1. V-Ir compound V₃Ir₅ (space group Amm2): revTPSS density of states within about 0.4 eV of the Fermi energy 0.839 states/eV per atom
2. Nb2MoSe2Te4 (space group P3m1), Cl substituting for Se (site 1 of 2), 1 in 8: r²SCAN (remark: doubtful: the cells may differ in a second way, such as a distortion that only some of them made, so their differences needn't come from the stated change) density of states within about 0.4 eV of the Fermi energy 0.660 states/eV per atom
3. Ca-Mg-In compound Ca₃Mg₃In₈ (space group C2/m), neutral Mg-on-Ca antisite defect (17-fold site), calculated in a cell of 28 atoms: GAM density of states within about 0.4 eV of the Fermi energy 0.433 states/eV per atom
4. Ca-Pd-In compound CaPdIn₅ (space group P4/mmm): r²SCAN density of states within about 0.4 eV of the Fermi energy 0.329 states/eV per atom
5. La-Ir-Ni compound LaIrNi₂ (space group R3m): r²SCAN density of states within about 0.4 eV of the Fermi energy 0.713 states/eV per atom
6. Ag-In compound Ag₂In (space group P6̄2m), Cd-on-In substitution (site 1 of 2), x_Cd = 11.1%: HSE03 (remark: doubtful: the k-mesh, or the interpolation on it, may be too coarse) density of states within about 0.4 eV of the Fermi energy 0.234 states/eV per atom
7. Hf3Ir2Au3 (space group P-62m): HSE (remark: doubtful) density of states within about 0.4 eV of the Fermi energy 0.362 states/eV per atom
8. Sr-Au-Sn compound Sr₃Au₂Sn₂ (space group C2/m), neutral Au-on-Sn antisite defect, calculated in a cell of 28 atoms: r²SCAN+SOC density of states within about 0.4 eV of the Fermi energy 0.462 states/eV per atom
9. indium sulfide (In₅S₇) (space group C2/m): GGA-PBEsol density of states within about 0.4 eV of the Fermi energy 0.152 states/eV per atom
10. calcium palladium arsenide (Ca₂Pd₆As₃) (space group P6̄2m): GGA-PBEsol density of states within about 0.4 eV of the Fermi energy 0.362 states/eV per atom, arithmetic mean of the Voigt and Reuss shear moduli 35.99 GPa, Hill Young's modulus EH 97.54 GPa, elastic tensor component C11 159.8 GPa, elastic tensor component C12 98.11 GPa, elastic tensor component C13 79.85 GPa
11. Ca-La-Bi compound CaLaBi₆ (space group P4/mmm), neutral Bi vacancy defect (next to 8 Bi and 4 La), calculated in a cell of 32 atoms: HSE density of states within about 0.4 eV of the Fermi energy 0.500 states/eV per atom
12. TaW2MoSe8 (space group P-6m2), neutral Li interstitial, 36-atom cell: optB88-vdW density of states within about 0.4 eV of the Fermi energy 0.361 states/eV per atom
13. Mn₂AlB₂ MAB phase: SCAN+rVV10 density of states within about 0.4 eV of the Fermi energy 0.376 states/eV per atom, near-EF spin polarization 40.16 %, maximum local spin moment 0.528 μ_B [experiment: ordered moment 0.71 μB (for Mn, 1.6 K, neutron powder diffraction)]
14. NbIr (space group Pmma), Cu substituting for Nb (site 2 of 2), 1 in 12: GGA-PBEsol density of states within about 0.4 eV of the Fermi energy 0.776 states/eV per atom
15. FeNi6Al (space group P4/mmm): GGA-PBEsol density of states within about 0.4 eV of the Fermi energy 0.818 states/eV per atom, near-EF spin polarization -30.52 %, maximum local spin moment 2.789 μ_B, magnetocrystalline anisotropy per atom (positive favours an easy axis over an easy plane) 0.007 meV per atom, volumetric magnetocrystalline anisotropy Kmc (positive for easy axis, negative for easy plane) 0.102 MJ/m³, M_orb for the most magnetic atomic species 0.049 μ_B
16. yttrium germanide (Y₅Ge₃) (space group P6₃/mcm), Li-on-Ge substitution, x_Li = 16.7%: r²SCAN density of states within about 0.4 eV of the Fermi energy 0.725 states/eV per atom
17. magnesium gallium oxide (MgGa₅O₈) (space group F4̄3m): AM05 density of states within about 0.4 eV of the Fermi energy 0.082 states/eV per atom
18. Sc4Ge2O (space group I4/mmm), Bi substituting for Ge, 1 in 10: LDA density of states within about 0.4 eV of the Fermi energy 0.793 states/eV per atom
19. magnesium nickel oxide (MgNi₂O₄) (space group C2/m), Zn-on-Ni substitution (site 1 of 3), site fraction 1/8: vdW-DF2 (remark: doubtful: the average over energy may be far from the value at the Fermi level itself, and can even change the other way) density of states within about 0.4 eV of the Fermi energy 0.298 states/eV per atom
20. V-Ru-Ga compound VRuGa (space group I4mm): r²SCAN density of states within about 0.4 eV of the Fermi energy 0.597 states/eV per atom
21. Hf₃Zr₂S₈Te₂ (space group P3̄m1), neutral Zr-on-Hf antisite defect (site 2 of 2), calculated in a cell of 45 atoms: rVV10 density of states within about 0.4 eV of the Fermi energy 0.275 states/eV per atom
22. Fe-Co compound Fe₅Co (space group P4/mmm), Ni-on-Co substitution, site fraction 1/4: GGA-PBEsol density of states within about 0.4 eV of the Fermi energy 0.838 states/eV per atom, near-EF spin polarization -1.66 %, net spin magnetic moment per cell 54.54 μ_B, maximum local spin moment 2.616 μ_B
23. ruthenium oxide (RuO₂) (space group Pa3̄): HSE density of states within about 0.4 eV of the Fermi energy 0.284 states/eV per atom
24. ordered YTe₀.₅Se₀.₅ (space group P4mm), I-on-Te substitution, site fraction 1/8: HSE density of states within about 0.4 eV of the Fermi energy 0.410 states/eV per atom
25. Pt (space group I4/mmm), substitutional Be, site fraction 1/36: MS-PBEl density of states within about 0.4 eV of the Fermi energy 1.357 states/eV per atom
26. Sr5Ge3 (space group I4/mcm): rVV10 density of states within about 0.4 eV of the Fermi energy 0.563 states/eV per atom
27. vanadium molybdenum oxide (VMoO₅) (space group P4/n), Te-on-Mo substitution, site fraction 1/4: v2-sregTM density of states within about 0.4 eV of the Fermi energy 0.152 states/eV per atom, near-EF spin polarization 68.56 %, net spin magnetic moment per cell 1.998 μ_B, maximum local spin moment 0.459 μ_B
28. Ta3Ru4Al (space group P4/mmm): r²SCAN density of states within about 0.4 eV of the Fermi energy 0.524 states/eV per atom
29. Sr-Pt-In-Sn compound Sr₃PtIn₃Sn₂ (space group P31m), neutral Sn vacancy defect, calculated in a cell of 27 atoms: HSE density of states within about 0.4 eV of the Fermi energy 0.332 states/eV per atom
30. ordered Ge₁.₅Si₅.₅C (space group P1), neutral Si vacancy defect (site 9 of 11), calculated in a cell of 32 atoms: HSE density of states within about 0.4 eV of the Fermi energy 0.107 states/eV per atom
31. hafnium zirconium carbide (Hf₄Zr₃C₇) (space group R3̄m), neutral C vacancy defect (site 4 of 4), calculated in a cell of 42 atoms: GGA-PBEsol density of states within about 0.4 eV of the Fermi energy 0.171 states/eV per atom
32. barium indium telluride (Ba₂InTe₄) (space group P2₁/m), La-on-Ba substitution (11-fold site), site fraction 1/8: r²SCAN+SOC (remark: doubtful) density of states within about 0.4 eV of the Fermi energy 0.121 states/eV per atom